Simulation summary

* (10-10) mercury selenide surface [P3221], 12.4-Å-thick slab: GGA-PBEsol VBM depth below vacuum 5.74 eV; vs measured: HgSe (F-43m): ionisation energy 5.8 eV (photoelectric threshold)
* BiSbSeTe2 [P21/m], 2D form, 1 layer thick: PBE+D3(BJ) VBM depth below vacuum 5.25 eV
* 3R-MoTe2 [R3m], sheet, 1 layer: rev-vdW-DF2 VBM depth below vacuum 5.10 eV; vs measured: MoTe2 (P63/mmc): ionisation energy 4.9 eV ((0001) face, photoemission)
* (11-20) Cd2MgO3 surface [P3m1], 8.7-Å-thick slab: r²SCAN VBM depth below vacuum 5.64 eV
* InSbSe2Te, 2D form: r²SCAN (remark: doubtful) VBM depth below vacuum 5.87 eV
* (11-20) SnHgNP surface [P3m1], 7.9-Å-thick slab: GGA-PBEsol VBM depth below vacuum 5.04 eV
* (111) antifluorite magnesium stannide surface, 3.9-Å-thick slab: GGA-PBEsol VBM depth below vacuum 3.71 eV
* H3OF [Pnma], sheet, 1 layer: PBEsol+D3(BJ) VBM depth below vacuum 8.84 eV
* (11-20) HgPbS2 surface [R3m], 4.1-Å-thick slab: HSE06@PBE VBM depth below vacuum 5.74 eV
* (100) Li2KPS4 surface [I-42m], 6.5-Å-thick slab: GGA-PBEsol VBM depth below vacuum 5.46 eV
* orthorhombic tin selenide [Pnma], 2D form, 2-layer stack: SCAN VBM depth below vacuum 4.49 eV; vs measured: SnSe (orthorhombic (GeS-type, Pnma)): ionisation energy 4.92 eV ((100) face, XPS secondary cut-off)
* (11-20) ordered Cs0.5Na0.5F surface [R-3m], 7.6-Å-thick slab: HSEsol VBM depth below vacuum 7.15 eV